{"compound": "TaNbMoC₂", "space_group": "R3m, rhombohedral", "system": "on the lattice of TaVMoC2", "method": "PBEsol", "N(E) within ~0.2 eV of E_F [states/eV per atom]": 0.443, "intraband plasma frequency ω_p (isotropic average) [eV]": 6.017, "free-carrier plasma energy in the ab plane [eV]": 5.591, "c-axis unscreened plasma energy [eV]": 6.789, "orientationally averaged ρλ figure of merit [10⁻¹⁶ Ω m²]": 8.466, "ab-plane ρ × λ [10⁻¹⁶ Ω m²]": 9.269}
{"compound": "Nb4CN2", "space_group": "I4/mmm", "method": "LDA", "N(E) within ~0.2 eV of E_F [states/eV per atom]": 0.471}
{"compound": "CsCl-type LiAg", "system": "+2% biaxial strain in the (110) plane, other dimensions held", "method": "PBEsol", "N(E) within ~0.2 eV of E_F [states/eV per atom]": 0.294, "avg. Fermi velocity v_F [10⁵ m/s]": 10.12, "intraband plasma frequency ω_p (isotropic average) [eV]": 7.501, "orientationally averaged ρλ figure of merit [10⁻¹⁶ Ω m²]": 9.749, "ΔE vs. the undeformed cell [meV per atom]": 3.890, "mean in-plane stress σ_∥ (positive = tensile) [GPa]": 1.953}
{"compound": "B2 RhAl", "space_group": "Pm-3m", "method": "r2SCAN", "N(E) within ~0.2 eV of E_F [states/eV per atom]": 0.242, "avg. Fermi velocity v_F [10⁵ m/s]": 6.148, "intraband plasma frequency ω_p (isotropic average) [eV]": 4.986, "orientationally averaged ρλ figure of merit [10⁻¹⁶ Ω m²]": 17.34}
{"compound": "HfTaC₂", "space_group": "P4/nmm, tetragonal", "method": "WC", "N(E) within ~0.2 eV of E_F [states/eV per atom]": 0.262}
{"compound": "TiNbAl2", "space_group": "I4/mmm", "method": "PBE", "N(E) within ~0.2 eV of E_F [states/eV per atom]": 0.668, "avg. Fermi velocity v_F [10⁵ m/s]": 3.904}
{"compound": "Be", "space_group": "P6₃/mmc, hexagonal", "system": "at 1.5 GPa", "expt.": "Be (P63/mmc) at ambient pressure: Young's modulus 303 GPa (fiber), C12 26.7 GPa (single crystal, 298 K, adiabatic), C13 14 GPa (single crystal, 300 K); Be (hcp, P63/mmc) at ambient pressure: shear modulus 136 GPa, C11 292.3 GPa (single crystal, 298 K)", "method": "PBEsol", "N(E) within ~0.2 eV of E_F [states/eV per atom]": 0.059, "Hill-averaged shear modulus G_H [GPa]": 161.9, "VRH-averaged elastic modulus E [GPa]": 342.6, "elastic stiffness c11 [GPa]": 327.2, "elastic stiffness c12 [GPa]": 34.61, "elastic stiffness c13 [GPa]": 12.19}
{"compound": "rock-salt LaP", "space_group": "Fm3̄m, cubic", "system": "at 4 GPa", "method": "r2SCAN", "remark": "doubtful", "N(E) within ~0.2 eV of E_F [states/eV per atom]": 0.045}